First-principles data

compound	space group	case	method	remark	highest zone-center phonon [cm-1]	experiment
LiIrGa2	Fm-3m	-	DFT-PBEsol	without LO-TO splitting	383	-
ZrTaCN	P4/mmm, no. 123	-	MACE-MPA-0 (machine-learned potential)	without LO-TO splitting	516	-
AuCu₂In	P3̄m1, no. 164	-	DFT-PBEsol	without LO-TO splitting	216	-
Zr₂MoC	P6₃/mmc, no. 194	-	DFT-PBEsol	without LO-TO splitting	541	-
MgZnSe2	P63mc	-	PET-OMAD-S+D3(BJ) (machine-learned potential)	without LO-TO splitting	342	-
Rh₃Ni	P6̄m2, no. 187	-	PET-OMAD-S (machine-learned potential)	without LO-TO splitting	269	-
RuMo	R-3m	-	DFT-PBEsol	without LO-TO splitting	161	-
half-Heusler TiCoSb	F4̄3m, no. 216	at 2 GPa	DFT-r2SCAN	without LO-TO splitting	268	TiCoSb (half-Heusler, F-43m) at ambient pressure: highest zone-centre phonon = 264 cm⁻¹ (300 K, Raman spectroscopy)
TaNbCN	P3m1, no. 156	-	DFT-PBEsol	without LO-TO splitting	664	-
zinc-blende BeSe	F-43m	at 12 GPa	DFT-PBEsol	without LO-TO splitting	599	BeSe (F-43m): highest zone-centre phonon = 501 cm⁻¹ (film, Raman scattering)
Ge	-	at 3 GPa	DFT-PBEsol	without LO-TO splitting	300	Ge (diamond, Fd-3m) at ambient pressure: highest zone-centre phonon = 300.7 cm⁻¹ (single crystal, 298 K, Raman scattering)
HgZnSSe	P3m1	-	DFT-PBEsol	without LO-TO splitting	273	-
CdZnSe₂	P4̄m2, no. 115	-	DFT-PBEsol	without LO-TO splitting	203	-
KICl₂	R3̄m, no. 166	-	DFT-PBEsol	without LO-TO splitting	261	-
RuMo₃N₄	P6̄m2, no. 187	-	MACE-MPA-0 (machine-learned potential)	without LO-TO splitting	588	-
LiI	P63mc	+1.5% shear strain between [11-20] and [0001]	DFT-PBEsol	without LO-TO splitting	309	LiI (Fm-3m): highest zone-centre phonon = 144 cm⁻¹ (film, far-infrared transmission)
ZnTe	-	-	SevenNet-l3i5 (machine-learned potential)	without LO-TO splitting	169	highest zone-centre phonon = 177 cm⁻¹ (zinc blende, single crystal, 300 K, off-resonance Raman)
Pd2CuAu	P3m1	-	PET-OMat-S (machine-learned potential)	without LO-TO splitting	223	-
TiTaCo6	P-6m2	-	DFT-r2SCAN	without LO-TO splitting	311	-
rock-salt InTe	-	-	DFT-PBE	without LO-TO splitting	78	-
ZrHfN2	R-3m	-	PET-OMAD-S (machine-learned potential)	without LO-TO splitting	559	-
Ti₃CN	R3m, no. 160	-	DFT-PBEsol	without LO-TO splitting	645	-
niningerite (MgS)	-	-	DFT (LDA)	without LO-TO splitting	254	highest zone-centre phonon = 240 cm⁻¹ (infrared spectroscopy)
NiAs-type CoAs	-	-	PET-OMAD-S (machine-learned potential)	without LO-TO splitting	322	-